First-principles data

Within MACE-MPA-0 (machine-learned potential), Mg4TeSe3 [P-43m] (remark: without LO-TO splitting) is found to have a maximum zone-center phonon frequency (no LO-TO splitting) of 279 cm-1. Within PET-MAD-S 1.6 (machine-learned potential), Nb2W3 [I4/mmm, #139] (remark: without LO-TO splitting) is found to have a maximum zone-center phonon frequency (no LO-TO splitting) of 218 cm-1. hexagonal close-packed rhodium was studied in PET-OMat-S (machine-learned potential) (remark: without LO-TO splitting), where its maximum zone-center phonon frequency (no LO-TO splitting) equals 242 cm-1. Within MACE-MPA-0 (machine-learned potential), LaP3O8 [Cm] (remark: without LO-TO splitting) is found to have a maximum zone-center phonon frequency (no LO-TO splitting) of 1239 cm-1. MgZn4O5 [R3m] was studied in PBEsol (remark: without LO-TO splitting), where its maximum zone-center phonon frequency (no LO-TO splitting) equals 601 cm-1. Within SevenNet-0+D3(BJ) (machine-learned potential), InGaSSe [P-6m2, #187] (-3% [0001] uniaxial strain) (remark: without LO-TO splitting) is found to have a maximum zone-center phonon frequency (no LO-TO splitting) of 277 cm-1. Within LDA, SnGe [P63mc] (+0.8% uniaxial strain along [11-20]) (remark: without LO-TO splitting) is found to have a maximum zone-center phonon frequency (no LO-TO splitting) of 239 cm-1. Within r2SCAN, corundum-type indium oxide (shear strain of +1.5% between the [1-100] and [0001] directions) (remark: without LO-TO splitting) is found to have a maximum zone-center phonon frequency (no LO-TO splitting) of 612 cm-1. Measurements on unstrained In2O3 (R-3c) find a highest zone-centre phonon of 590.3 cm⁻¹ (powder, room-temperature Raman scattering). Within r2SCAN, CsCl-type AlRu (remark: without LO-TO splitting) is found to have a maximum zone-center phonon frequency (no LO-TO splitting) of 325 cm-1. wurtzite indium arsenide was studied in PBEsol (remark: without LO-TO splitting), where its maximum zone-center phonon frequency (no LO-TO splitting) equals 213 cm-1. Experimentally, InAs (P63mc) has a highest zone-centre phonon of 217.2 cm⁻¹ (nanostructure, 78 K, Raman scattering). Within SevenNet-0 (machine-learned potential), BaAg2O2 [P-3m1, #164] (remark: doubtful: it relaxed to a cell whose proportions differ from the given one's by over 8%; without LO-TO splitting) is found to have a maximum zone-center phonon frequency (no LO-TO splitting) of 308 cm-1. Within MACE-MPA-0 (machine-learned potential), MgPtTiO4 [Imma, #74] (remark: without LO-TO splitting) is found to have a maximum zone-center phonon frequency (no LO-TO splitting) of 554 cm-1. Within MACE-MPA-0 (machine-learned potential), MoAg [Cmmm, #65] (remark: without LO-TO splitting) is found to have a maximum zone-center phonon frequency (no LO-TO splitting) of 173 cm-1. Sr2HfSnO6 [P4/m] was studied in SevenNet-0 (machine-learned potential) (remark: without LO-TO splitting), where its maximum zone-center phonon frequency (no LO-TO splitting) equals 728 cm-1. hexagonal diamond Si [P63/mmc] (-1% biaxial strain in the (10-10) plane) was studied in PET-OMAD-S (machine-learned potential) (remark: without LO-TO splitting), where its maximum zone-center phonon frequency (no LO-TO splitting) equals 505 cm-1. Experimentally, unstrained Si (4-layer polytype, P63/mmc) has a highest zone-centre phonon of 516 cm⁻¹ (powder, Raman at room temperature). Within PBE, SnGe2Si3N8 [Pm] (-2% uniaxial strain along [001]) (remark: without LO-TO splitting) is found to have a maximum zone-center phonon frequency (no LO-TO splitting) of 1017 cm-1. Cd2Zn2Se3Te [Pm, #6] was studied in Stillinger-Weber (force field) (remark: without LO-TO splitting), where its maximum zone-center phonon frequency (no LO-TO splitting) equals 307 cm-1. InGaP2 [P3m1, #156] ((0001) in-plane biaxial strain of -4.5%) was studied in r2SCAN (remark: without LO-TO splitting), where its maximum zone-center phonon frequency (no LO-TO splitting) equals 395 cm-1. In the lab, unstrained InGaP2 (alloy, F-43m) shows a highest zone-centre phonon of 372 cm⁻¹ (infrared transmission). Ti2VC2Si [P63mc] was studied in PET-MAD-S 1.6 (machine-learned potential) (remark: without LO-TO splitting), where its maximum zone-center phonon frequency (no LO-TO splitting) equals 643 cm-1. In4Se3S [P3m1] was studied in MACE-MPA-0+D3(BJ) (machine-learned potential) (remark: without LO-TO splitting), where its maximum zone-center phonon frequency (no LO-TO splitting) equals 265 cm-1. Within PET-OMAD-S (machine-learned potential), Al2CS [R3m, #160] (remark: without LO-TO splitting) is found to have a maximum zone-center phonon frequency (no LO-TO splitting) of 727 cm-1. Ag2Ge2O3 [R-3m, #166] (under 6 GPa pressure) was studied in PET-OMAD-S (machine-learned potential) (remark: without LO-TO splitting), where its maximum zone-center phonon frequency (no LO-TO splitting) equals 712 cm-1. Within PBEsol, B2 WMo (-1.5% [111] uniaxial strain) (remark: without LO-TO splitting) is found to have a maximum zone-center phonon frequency (no LO-TO splitting) of 198 cm-1. Within MS2, TlPbI3 [Pm-3m] (remark: without LO-TO splitting) is found to have a maximum zone-center phonon frequency (no LO-TO splitting) of 82 cm-1.